First-principles data

Within vdW-DF2, As_Nb in monoclinic lanthanum niobate (substituted fraction x = 1/4) is found to have a computed widest gap near the Fermi level of 4.332 eV and a computed gap between filled and empty levels of 4.332 eV. In experiments on undoped LaNbO4 (monoclinic fergusonite, C2/c), the band gap is 4.35 eV (powder, UV-vis diffuse reflectance).

Within r²SCAN, a Sc4FeTe(0 0 1) slab (space group C2/c, No. 15) (film 7.6 angstroms in thickness) is found to have a mean distance to the nearest neighbour of 2.497 Å, a distance between the film's outermost nuclei of 6.214 Å and a shortest distance between two atoms of 2.209 Å.

Within GGA-PBEsol, neutral Ca_Co in dolomite-type CaCoC2O6 (supercell of 40 atoms) (remark: doubtful) is found to have a computed widest gap near the Fermi level of 1.028 eV.

Sc_Sn in 2H-tin(IV) sulfide (space group P-3m1, No. 164) (substituted fraction x = 1/9) was studied in HSE06+D3(BJ), where its computed widest gap near the Fermi level equals 1.872 eV and its computed gap between filled and empty levels equals 0.000 eV. Measurements on undoped SnS2 (hexagonal, P-3m1) find a band gap of 2.3 eV.

Within r²SCAN, a V3B2(1 0 0) slab (space group P4/mbm, No. 127) (film 5.7 angstroms in thickness) is found to have a work function of 4.07 eV.

Mn substituting for In (site 1 of 2) in epsilon-InSe (space group P-6m2) (1 in 16) was studied in HSE06+D3(BJ) (remark: doubtful: it includes the strain energy of another functional's geometry), where its substitution energy equals 0.27 eV.

Within SCAN+rVV10, a wolframite-type gallium tantalate(0 0 1) slab (film 5.0 angstroms in thickness) is found to have an electron affinity of 4.01 eV.

The (110) surface of AgZn4 (space group C2/m) (10.5 Å film) was studied in HSEsol, where its computed band gap equals 0.00 eV.

Ag2GeSiS4 (space group Pmn21) was studied in TASK (remark: doubtful), where its hole mass (harmonic mean over directions) equals 0.786 m_e.

Within HISS, a Zr5RhZn4(1 1 0) slab (space group P4/mmm, No. 123) (film 9.4 angstroms in thickness) is found to have a computed band gap of 0.00 eV.

Ba2MgAgAl4 (space group C2/m) was studied in r²SCAN, where its bulk modulus equals 40 GPa.

Within PET-OMAD-S (machine-learned potential), Ba2CaB2Se5S (space group P1, No. 1) is found to have a shear modulus (Hill average) of 15.09 GPa, a Young's modulus (Hill average) of 39.75 GPa, a highest zone-centre vibration of the computed cell of 815.4 cm⁻¹, an energy of mixing from Ba2CaB2S6 and Ba2CaB2Se6 in the C2/m structure of 1.688 meV/atom, a Poisson's ratio (Hill average) of 0.317 and a longitudinal speed of sound in a polycrystal of 3.563 km/s.